{"formula": "ordered PbTe0.8S0.2", "sg": "R-3m, No. 166", "xc": "DFT-HSE06", "calculated band-gap energy [eV]": 0.99}
{"formula": "ScBiTe3", "sg": "R3m, No. 160", "xc": "DFT-HSE06", "calculated band-gap energy [eV]": 1.29}
{"formula": "In4CuPtSr2", "sg": "Amm2, No. 38", "xc": "DFT-r2SCAN", "calculated band-gap energy [eV]": 0.00}
{"formula": "C22H42Cl4N4Pd", "sg": "C2/m, No. 12", "xc": "DFT-HSE06", "calculated band-gap energy [eV]": 3.60}
{"formula": "IrAlO4", "sg": "Cmmm, No. 65", "xc": "DFT-r2SCAN", "calculated band-gap energy [eV]": 0.00}
{"formula": "Mg2Se3O8", "sg": "C2/c", "xc": "DFT-HSE06", "calculated band-gap energy [eV]": 5.44}
{"formula": "Li2SiF6", "sg": "P321, No. 150", "xc": "GW (G₀W₀@r2SCAN)", "calculated band-gap energy [eV]": 14.35}
{"formula": "CoSe2", "sg": "C2/m, No. 12", "xc": "DFT-r2SCAN", "calculated band-gap energy [eV]": 0.00, "measured": "CoSe2 (Pa-3): band gap = 0 eV (a metal, no gap)"}
{"formula": "GdCuPb", "sg": "P63mc", "xc": "DFT-HSE06", "calculated band-gap energy [eV]": 0.00}
{"formula": "Mn4MgO8", "sg": "Pm, No. 6", "xc": "r2SCAN+U", "calculated band-gap energy [eV]": 1.44}
{"formula": "La2GeS", "sg": "R-3m, No. 166", "xc": "r2SCAN+rVV10", "calculated band-gap energy [eV]": 0.00}
{"formula": "Ca2FePdO6", "sg": "C2/m", "xc": "DFT-HSE06", "calculated band-gap energy [eV]": 0.13}